WTe4Cl6 (C2/c): calculated and measured properties

Volume. Calculations give 29.78 Å³/atom with r²SCAN+rVV10. Measurements give 29.82 Å³/atom (diffraction).